- AlMoB MAB phase (010) surface: PBE workfunction 3.27 eV
- ZrPbO3 in Ima2: HSE06 computed electronic band gap 3.88 eV
- CdPd6Ba2 in R-3m: r²SCAN magnetic moment per atom 0.00 μB/atom
- Tl2Na2OBr2 in I4/mmm: an optimally tuned hybrid (PBE-based, with a spin-orbit correction) computed difference between the minimum direct gap and the fundamental gap with the optimally tuned hybrid functional 0.05 eV
- InLiF4 in Pbcn: r²SCAN magnetic moment per atom 0.00 μB/atom
- CH3|Si5|H at −2% strain with 9×10¹² electrons per cm²: r²SCAN Stark shift of the band gap -41 meV, capacitive effective thickness 1.76 nm
- TaMo (B2) at Mo richness 0.4: VASP (PBEsol) average surface energy 3.05 J/m2, spread in work function 396 meV, average of the surface stress 3.08 N/m
- Pd2IrMg3 in Cmmm: r²SCAN cell volume per atom 15.3 Å3/atom
- ScCu2 in I4/mmm, (112) surface: r²SCAN surface energy γ 1.54 J/m2
- Cl–Si(O)–NH–Si–Br dimers at +1% strain: r2SCAN ΔSCF with a full core hole Si 2p chemical shift for the right-hand atom 1.37 eV
- Be zeolitic imidazolate framework (position 2: F, positions 4 and 5: N): our DFT code (PBE-D3) K (uniform strain) 14.5 GPa, εs 1.92, largest cavity diameter 10.5 angstrom
- Rh deposited on Rh(100) at 680 K at a rate of 3 ML/s: PBE barriers and bonds in kinetic Monte Carlo decimal logarithm of the island density per square centimetre 12.56, bare seed fraction at 1 ML 8.84 %
- H in Ti-doped Mo (50 ppm Ti, 141 °C, −1.5 GPa): PBE (remark: positive pressure is hydrostatic tension) migration barrier 0.120 eV, trap binding energy 0.208 eV
- BiTlCl6 in C2/m: optB88-vdW computed minimum direct energy gap 1.72 eV
- Ru2ThSi2 in I4/mmm: PBE magnetic moment per atom 0.00 μB/atom
- CaF2-type NiSi2: PBE cell volume per atom 13.5 Å3/atom; vs observed: volume 13.17 Å³/atom (diffraction)
- Zn3SbI3 in R3m: r2SCAN+D4 ρ_calc 5.05 g/cm^3, energy above the convex hull of competing phases 101 meV/atom
- Si: the Si(001) surface with 6 O added, structure daba5d: our DFT code (PBEsol) relative energy (starting structure = 0) -0.16 eV
- AuYSi (0001) surface in P6_3/mmc: r²SCAN workfunction 2.03 eV
- Na4CO4 in C2/c, oxygen-site fluorine (F(O)): HSE06 HSE06 defect acceptor level above the VBM 4.89 eV
- Ni2ThLa in Pmmn: r2SCAN+rVV10 ρ_calc 9.28 g/cm^3, energy above the convex hull of competing phases -15 meV/atom, crystal binding energy relative to isolated atoms 5.46 eV per atom, electronic density of states at the Fermi level N(EF) 0.69 per eV per atom
- LaNi2Si2 in I4/mmm, (101) surface, no spin: r²SCAN surface energy γ 1.44 J/m2
- GaCuMg (211) surface in Imma: RPBE Ead of H using RPBE 0.00 eV, CH3 adsorption energy (RPBE) 0.97 eV, ΔE(*H) − ΔE(*CH3) (GGA-RPBE) -0.97 eV
- rock salt LaSb (100) surface in Fm-3m: r2SCAN+rVV10 surface energy γ 0.68 J/m2